Simulation summary

| formula | space group | measured | functional | result |
|---|---|---|---|---|
| niobium oxide trichloride | Pna2₁, #33 | - | HSE | computed least direct gap 3.70 eV |
| lithium tungsten oxide (Li₄WO₅) | P1̄, #2 | band gap 4.12 eV (powder, UV-Vis diffuse reflectance) | HSE | computed least direct gap 5.19 eV; computed band gap with spin-orbit coupling 5.12 eV; density 5.46 g/cm³; energy above competing phases -29 meV/atom |
| CdF₂·2H₂O | C2/m, #12 | - | HSE | computed least direct gap 6.07 eV |
| SrUO4 | R-3m | - | HSE | computed least direct gap 3.93 eV |